Calculated properties

As measured, YN (Fm-3m) has a volume of 14.65 Å³/atom (diffraction). At the DFT (LDA) level, yttrium(III) nitride (YN) (Fm3̄m) shows a V/N of 13.9 Å³/atom.

According to DFT-PBE, MnCo₂Pd (P4mm) has a V/N of 12.9 Å³/atom.

Measurements on MnPtSb (F-43m) find a volume of 19.86 Å³/atom (diffraction). According to PET-OMat-S (machine-learned potential), C1b MnPtSb has a V/N of 20.1 Å³/atom.

Experiment gives V (Im-3m) a volume of 13.85 Å³/atom (300 K, diffraction). According to DFT-PBE, bcc vanadium metal has a V/N of 13.6 Å³/atom.

At the DFT (r2SCAN) level, Sn₉Pb₃O₁₆ (C222) shows a V/N of 17.6 Å³/atom.

At the DFT-PBEsol level, MgZnO₂ (Pmn2₁) shows a V/N of 11.9 Å³/atom.

When Mn3Si (Fm-3m) is measured, the volume is 11.71 Å³/atom (diffraction). According to DFT-PBEsol, D03 trimanganese silicide (remark: doubtful) has a V/N of 10.8 Å³/atom.

According to PET-OMat-S+D3(BJ) (machine-learned potential), tantalum monoarsenide (TaAs) (I4₁md) has a V/N of 17.1 Å³/atom.

At the DFT-PBEsol level, B1 hafnium(IV) carbide shows a V/N of 12.2 Å³/atom.

According to MACE-MPA-0 (machine-learned potential), AlIn₃As₄ (P4̄3m) has a V/N of 28.0 Å³/atom.

According to PET-MAD-S 1.6 (machine-learned potential), Ag₄Br₃Cl (P4̄3m) has a V/N of 29.6 Å³/atom.

According to PBE+D3(BJ), AlGa₂As₃ (I4̄m2) has a V/N of 23.1 Å³/atom.

According to DFT-PBEsol, Hf₃Ge₂ (P4/mbm) has a V/N of 18.3 Å³/atom.

According to DFT-PBEsol, Cd₂HgS₃ (Cmc2₁) has a V/N of 25.0 Å³/atom.

At the rigid-ion Morse (force field) level, Co₂Cr₃FeO₈ (R3̄m) (remark: not the ground state) shows a V/N of 10.5 Å³/atom.

At the PET-MAD-S 1.6 (machine-learned potential) level, wurtzite tin monocarbide (P6₃mc) shows a V/N of 16.1 Å³/atom.

According to rigid-ion Morse (force field), lithium scandium oxide (LiScO₂) (P4₁2₁2) has a V/N of 13.5 Å³/atom.

When NaF (Fm-3m) is measured, the volume is 12.44 Å³/atom (303 K, diffraction). At the DFT (r2SCAN) level, villiaumite (sodium fluoride) shows a V/N of 12.1 Å³/atom.

According to PET-MAD-S 1.6 (machine-learned potential), NbW2 (P-3m1) has a V/N of 16.6 Å³/atom.

At the rigid-ion Morse (force field) level, Sn2SiGeO8 (Pm) shows a V/N of 10.4 Å³/atom.

According to DFT (r2SCAN), Li₄BrCl₃ (Pm3̄m) has a V/N of 17.7 Å³/atom.

At the DFT-PBEsol level, BaSc2HfO6 (Pmc21) shows a V/N of 12.5 Å³/atom.

At the MACE-MPA-0 (machine-learned potential) level, Fe₅CoNi₄ (P2/m) shows a V/N of 11.4 Å³/atom.

According to DFT-PBEsol, Li3AgCl4 (R-3m) has a V/N of 17.4 Å³/atom.

According to MACE-MPA-0 (machine-learned potential), Mg₄SnGeSi₂N₈ (P1) has a V/N of 12.1 Å³/atom.

According to PBE+D3(BJ), Hf₃ZrO₈ (I4̄2m) has a V/N of 11.2 Å³/atom.

At the DFT-PBE level, MgZnSe₂ (P3m1) shows a V/N of 25.3 Å³/atom.

When Nb3Ga (Pm-3n) is measured, the volume is 17.21 Å³/atom (diffraction). At the MACE-MPA-0 (machine-learned potential) level, A15 Nb3Ga (Pm-3n) shows a V/N of 17.3 Å³/atom.

At the DFT (LDA) level, In₂SeS (R3m) shows a V/N of 26.7 Å³/atom.

According to DFT-PBEsol, Si3Ge2C7 (Cm) has a V/N of 11.2 Å³/atom.

According to DFT (LDA), PtPdSi₂ (Pmn2₁) has a V/N of 14.6 Å³/atom.

At the PET-MAD-S 1.6 (machine-learned potential) level, Y₂Sc₂InN₅ (I4/mmm) shows a V/N of 13.0 Å³/atom.